Simulation summary

Calculations on ScZrRu2 [Fm-3m] with anisotropic Eliashberg theory in PBEsol yield a superconducting critical temperature Tc (anisotropic Migdal–Eliashberg) of 0.0 K.
Calculations on Al5 Sc1 Ti2 [No. 123] with anisotropic Eliashberg theory in PBEsol yield a superconducting critical temperature Tc (anisotropic Migdal–Eliashberg) of 0.2 K.
Calculations on Cd3 Tb1 [No. 194] with anisotropic Eliashberg theory in PBEsol yield a superconducting critical temperature Tc (anisotropic Migdal–Eliashberg) of 0.2 K.
Calculations on C3 Nb2 Zr2 [No. 12] with anisotropic Eliashberg theory in PBEsol yield a superconducting critical temperature Tc (anisotropic Migdal–Eliashberg) of 0.0 K.
As measured, PtGe (Pnma) has a superconducting temperature of 0.4 K. With anisotropic Eliashberg theory in PBEsol, we obtain for MnP-type PtGe [Pnma] a superconducting critical temperature Tc (anisotropic Migdal–Eliashberg) of 0.0 K.
As measured, CuS2 (Pa-3) has a superconducting temperature of 1.51 K (pyrite). With anisotropic Eliashberg theory in PBEsol, we obtain for copper disulphide [No. 205] a superconducting critical temperature Tc (anisotropic Migdal–Eliashberg) of 1.3 K.
With anisotropic Eliashberg theory in PBEsol, we obtain for B4 Ba2 Ir5 [No. 69] a superconducting critical temperature Tc (anisotropic Migdal–Eliashberg) of 3.9 K.
Calculations on Lu3 S2 Se1 [No. 164] with anisotropic Eliashberg theory in PBEsol yield a superconducting critical temperature Tc (anisotropic Migdal–Eliashberg) of 3.7 K.
With anisotropic Eliashberg theory in PBEsol, we obtain for Al1 Ge1 Zr4 [No. 97] a superconducting critical temperature Tc (anisotropic Migdal–Eliashberg) of 0.3 K.
With anisotropic Eliashberg theory in PBEsol, we obtain for Ti4GeN2 [Cmcm] a superconducting critical temperature Tc (anisotropic Migdal–Eliashberg) of 0.0 K.
Calculations on MAX-phase Ti2GaN with anisotropic Eliashberg theory in PBEsol yield a superconducting critical temperature Tc (anisotropic Migdal–Eliashberg) of 0.0 K.
Calculations on Zr3NbC4 [R-3m] with anisotropic Eliashberg theory in PBEsol yield a superconducting critical temperature Tc (anisotropic Migdal–Eliashberg) of 2.7 K.
Calculations on Pt7 Sb1 [No. 225] with anisotropic Eliashberg theory in PBEsol yield a superconducting critical temperature Tc (anisotropic Migdal–Eliashberg) of 1.0 K.
Calculations on Ac1 Pd2 Si2 [No. 15] with anisotropic Eliashberg theory in PBEsol yield a superconducting critical temperature Tc (anisotropic Migdal–Eliashberg) of 0.9 K.
Calculations on CoIn3 [P42/mnm] with anisotropic Eliashberg theory in PBEsol yield a superconducting critical temperature Tc (anisotropic Migdal–Eliashberg) of 0.0 K.
Calculations on ScWC2 [I41/amd] with anisotropic Eliashberg theory in PBEsol yield a superconducting critical temperature Tc (anisotropic Migdal–Eliashberg) of 7.1 K.
Calculations on La2 Pt3 Si1 [No. 25] with anisotropic Eliashberg theory in PBEsol yield a superconducting critical temperature Tc (anisotropic Migdal–Eliashberg) of 2.1 K.
With anisotropic Eliashberg theory in PBEsol, we obtain for 1T-zirconium(IV) telluride a superconducting critical temperature Tc (anisotropic Migdal–Eliashberg) of 0.3 K.
Calculations on BaCa6Mg6 [Immm] with anisotropic Eliashberg theory in PBEsol yield a superconducting critical temperature Tc (anisotropic Migdal–Eliashberg) of 0.0 K.
Calculations on Hf3 Si2 [No. 127] with anisotropic Eliashberg theory in PBEsol yield a superconducting critical temperature Tc (anisotropic Migdal–Eliashberg) of 0.3 K.
Calculations on Zr3Co3Ga [Cmcm] with anisotropic Eliashberg theory in PBEsol yield a superconducting critical temperature Tc (anisotropic Migdal–Eliashberg) of 1.1 K.
In experiments on Nb1 Sn2 (Fddd), the superconducting temperature is 2.6 K. With anisotropic Eliashberg theory in PBEsol, we obtain for Nb1 Sn2 [No. 70] a superconducting critical temperature Tc (anisotropic Migdal–Eliashberg) of 2.7 K.
With anisotropic Eliashberg theory in PBEsol, we obtain for Nb4 Si5 V2 [No. 72] a superconducting critical temperature Tc (anisotropic Migdal–Eliashberg) of 3.5 K.
Calculations on NaHg7 [Fm-3m] with anisotropic Eliashberg theory in PBEsol (remark: relaxed again to a volume 9% smaller than its try's) yield a superconducting critical temperature Tc (anisotropic Migdal–Eliashberg) of 3.2 K.